{"formula": "SmBCO (Ba2SmCu3O7)", "case": "-1% (001) biaxial strain", "xc": "PET-OMat-S (machine-learned potential)", "V/N [A^3/atom]": 13.8, "expt.": "unstrained Ba2SmCu3O7 (Pmmm): volume 13.57 Å³/atom (diffraction)"}
{"formula": "Mo3ReS8", "sg": "Pmm2", "case": "+2% biaxial strain in the (010) plane, other dimensions held", "xc": "PBE+D3(BJ)", "calculated electronic band gap [eV]": 0.00}
{"formula": "MoCrSi2", "sg": "P21", "xc": "r2SCAN", "remark": "doubtful: it includes the strain energy of another functional's geometry", "enthalpy of formation [eV atom⁻¹]": -0.17}
{"formula": "ordered Sn0.5Ge0.5", "sg": "I-4m2", "case": "uniaxial strain ε = +1% along [110]", "xc": "LDA", "remark": "doubtful: it includes the strain energy of another functional's geometry", "strain energy per atom [meV/atom]": 2.029}
{"formula": "ordered Al0.2Ga0.8", "sg": "P4/nbm", "xc": "AM05", "DOS within ~0.2 eV of EF [states/eV per atom]": 0.396}
{"formula": "Nb6AlSiC4", "sg": "P-6m2", "xc": "PBEsol", "lowest zone-center optical phonon frequency (negative if imaginary) [cm^-1]": 68.72}
{"formula": "Sr3TiMoO7", "sg": "I4mm", "xc": "PBE", "V/N [A^3/atom]": 13.4}
{"formula": "ordered Ge0.25Si0.75O2", "sg": "P3", "xc": "PBEsol", "electron effective mass [m_0]": 0.63}
{"formula": "high quartz (SiO2)", "case": "+1% (0001) biaxial strain", "xc": "optB88-vdW", "calculated minimum vertical band gap [eV]": 5.738, "expt.": "unstrained SiO2 (P42/mnm): optical gap 8.75 eV (single crystal, 290 K, optical absorption threshold)"}
{"formula": "RhNi", "sg": "R-3m", "case": "on the lattice of CoNi", "xc": "r2SCAN", "magnetic moment per atom [μ_B/atom]": 0.61}
{"formula": "L10 NiFe", "sg": "P4/mmm", "case": "(001)-plane biaxial strain: +2.4%, cell clamped out of plane", "xc": "MEAM (force field)", "strain energy per atom [meV/atom]": 16.08, "mean in-plane normal stress in the tension-positive convention [GPa]": 8.728}
{"formula": "ordered NaCrP0.25As0.75", "sg": "Pmm2", "case": "uniaxial strain ε = +1.6% along [001]", "xc": "PBE", "DOS within ~0.4 eV of EF [states/eV per atom]": 0.524, "spin polarisation near the Fermi level [%]": -10.95, "largest local magnetic moment (spin contribution) [μ_B]": 2.277}
{"formula": "layered LiNbO2", "case": "-1% (11-20) biaxial strain", "xc": "PBEsol", "V/N [A^3/atom]": 9.3, "expt.": "unstrained LiNbO2 (P63/mmc): volume 9.66 Å³/atom (diffraction)"}
{"formula": "Sr2ZrSnO6", "sg": "P4/mmm", "xc": "PBE", "crystallographic density Dx [g/cm3]": 5.622, "nearest-neighbor distance averaged over all atoms [Å]": 2.236, "cell parameter a [Å]": 5.844, "c [Å]": 4.162, "⟨dNN⟩ (Sn site, 6-fold coordination) [Å]": 2.064}
{"formula": "rutile GeO2", "sg": "P42/mnm", "xc": "GW (G0W0 from PBE)", "calculated minimum vertical band gap [eV]": 3.053, "expt.": "band gap 4.68 eV (rutile)"}
{"formula": "ordered In0.5Al1.5O3", "sg": "Cm", "case": "-1.5% (100) biaxial strain", "xc": "PET-OMat-S (machine-learned potential)", "V/N [A^3/atom]": 10.7}